At the r²SCAN level, B2 C1 Pa1 in #51 shows an E_form of -0.60 eV per atom.
According to r²SCAN, As5 S1 Sc5 Sr1 in #123 has a surface energy of the most stable facet and termination of 0.51 J m-2 and a Φ (lowest-energy face, lowest-energy termination) of 1.99 eV.
At the r²SCAN level, monoclinic LaTaO4 in P21/c shows an electronic contribution to the dielectric constant of 4.73, a wavenumber of the lowest optical phonon at the Γ point of 29 1/cm and a top of the phonon spectrum at Γ with the LO–TO correction applied of 865 1/cm. When it is measured, the electronic permittivity is 4.63 (monoclinic P21/c, ceramic, 300 K, infrared reflectivity fit).
At the r²SCAN level, Bi6 Cs1 Hf15 N12 in #162 shows an elastic shear modulus of 27 GPa and a tensile modulus of 73 GPa.